Simulation summary

Within PET-MAD-S 1.6 (machine-learned potential), CuZr (space group Pm-3m) (+2% biaxial strain in the (111) plane) is found to have an E_strain of 6.106 meV per atom and an average in-plane normal stress (+ tensile, − compressive) of 2.886 GPa.
Ge5Si9 (space group R3m, No. 160) (-1.5% biaxial strain in the (0001) plane) was studied in Tersoff (force field), where its E_strain equals 6.143 meV per atom and its average in-plane normal stress (+ tensile, − compressive) equals -3.197 GPa.
IrBiS (space group Pmn2_1, No. 31) was studied in LDA, where its formation energy equals -0.31 eV atom⁻¹.
Within PBE, Cd3HgZn2S6 (space group Cm, No. 8) (+2.4% uniaxial strain along [100]) is found to have an atomic volume of 24.3 Å3/atom.
CeCuSiH (space group P-3m1) was studied in SevenNet-l3i5+D3(BJ) (machine-learned potential), where its lowest optical-branch frequency at the BZ center (negative for an imaginary mode) equals 84.05 cm^-1.
Within HSE06@PBE, MgZnGaAl3O8 (space group R3m, No. 160) (+1.6% biaxial strain in the (0001) plane, other dimensions held) is found to have a theoretical electronic band gap of 5.51 eV.
Within PBEsol, a sheet of SnZrSe2Te2 (-1.2% biaxial strain in its plane) (remark: doubtful) is found to have a DOS near E_F (about ±0.2 eV) of 0.214 states/eV per atom.
Within PET-OMAD-S (machine-learned potential), SnSi4Ge5 (space group I-4m2) is found to have an atomic volume of 22.5 Å3/atom.
SiSn (space group Fmmm, No. 69) (-3.6% biaxial strain in the (010) plane, other dimensions held) was studied in GFN1-xTB (tight binding) (remark: doubtful: it relaxed to a cell whose proportions differ from the given one's by over 8%; without LO-TO splitting), where its highest-frequency Γ mode without LO–TO splitting equals 591 cm^-1.
Within PET-OMat-S+D3(BJ) (machine-learned potential), GeSiO4 (space group P2_1, No. 4) (-1.5% biaxial strain in the (001) plane) is found to have an E_strain of 1.164 meV per atom and an average in-plane normal stress (+ tensile, − compressive) of -0.892 GPa.
hexagonal H2CdO2 (-0.8% biaxial strain in the (0001) plane) was studied in PET-OMAD-S+D3(BJ) (machine-learned potential), where its atomic volume equals 9.3 Å3/atom. In experiments on unstrained H2CdO2 (Cm), the volume is 9.85 Å³/atom (diffraction).
Within PBEsol, LaSnAlTiO6 (space group F-43m, No. 216) is found to have an atomic volume of 11.3 Å3/atom.